Calculated properties

r²SCAN run on MgSiP2 (Pna21) finished: calculated E_g (direct) = 2.28 eV; vs measured: MgSiP2 (chalcopyrite, I-42d): band gap 2.34 eV (UV-vis-NIR transmittance)
r2SCAN+rVV10 run on monoclinic Sn2SiF8 (No. 12) finished: calculated E_g (direct) = 4.59 eV, calculated band gap with SOC = 4.55 eV
r2SCAN+U run on trigonal Ti2MnSr3O9 (No. 164) finished: calculated E_g (direct) = 2.33 eV
r2SCAN+rVV10 run on 3R-WSe2 (No. 160) finished: calculated E_g (direct) = 1.70 eV, calculated band gap with SOC = 1.01 eV; vs measured: WSe2 (2H, P63/mmc): band gap 1.2 eV; WSe2 (P63/mmc): smallest direct gap 1.62 eV (300 K, piezoreflectance)
r²SCAN run on hexagonal Ga2BaO4 (No. 182) finished: calculated E_g (direct) = 3.72 eV
r²SCAN run on orthorhombic ordered Mg0.75Cd0.25O (No. 31) finished: calculated E_g (direct) = 2.86 eV
r²SCAN run on Bi3NbO7 (P-1) finished: calculated E_g (direct) = 3.01 eV, calculated band gap with SOC = 2.51 eV
r²SCAN run on orthorhombic IrAgF7 (No. 62) finished: calculated E_g (direct) = 0.20 eV, calculated band gap with SOC = 0.23 eV
r²SCAN run on orthorhombic CdSeO4 (No. 31) finished: calculated E_g (direct) = 3.14 eV
r2SCAN+rVV10 run on Cu2WS4 (P-42m) finished: calculated E_g (direct) = 1.89 eV, calculated band gap with SOC = 1.43 eV; vs measured: Cu2WS4 (I-42m): optical gap 2.1 eV (roughly, at an unstated temperature, by diffuse reflectance, on a powder)
r2SCAN+rVV10 run on SeOF2 (P21) finished: calculated E_g (direct) = 4.85 eV
r2SCAN+rVV10 run on triclinic BaAs2F12 (No. 1) finished: calculated E_g (direct) = 6.46 eV
r²SCAN run on YCu3(OH)6Cl3 (P-3m1) finished: calculated E_g (direct) = 1.56 eV
r²SCAN run on orthorhombic CrGaMgS4 (No. 74) finished: calculated E_g (direct) = 1.69 eV
r2SCAN+rVV10 run on triclinic TiI4O12 (No. 2) finished: calculated E_g (direct) = 2.84 eV, calculated band gap with SOC = 2.72 eV
r²SCAN run on orthorhombic WO3 (No. 57) finished: calculated E_g (direct) = 1.70 eV, calculated band gap with SOC = 1.61 eV; vs measured: WO3 (P21/c): smallest direct gap 3.5 eV (direct optical gap, photoelectrochemical); WO3 (phase not stated): band gap 2.8 eV (orthorhombic)
r²SCAN run on cubic Mg6GeO8 (No. 225) finished: calculated E_g (direct) = 5.15 eV
r²SCAN run on cubic BeCd3S4 (No. 215) finished: calculated E_g (direct) = 2.20 eV
r2SCAN+rVV10 run on Tl3AsS3 (R3m) finished: calculated E_g (direct) = 1.15 eV, calculated band gap with SOC = 1.09 eV
r2SCAN+U run on trigonal Co2CaF6 (No. 162) finished: calculated E_g (direct) = 3.94 eV
r²SCAN run on triclinic Nb3Sc11O24 (No. 1) finished: calculated E_g (direct) = 3.77 eV
r2SCAN+rVV10 run on hexagonal ordered Sr0.5Ca0.5As (No. 189) finished: calculated E_g (direct) = 1.07 eV
r²SCAN run on NaLa2RuO6 (P21/c) finished: calculated E_g (direct) = 1.53 eV
r2SCAN+U run on KUO3 (Pm-3m) finished: calculated E_g (direct) = 2.46 eV, calculated band gap with SOC = 2.01 eV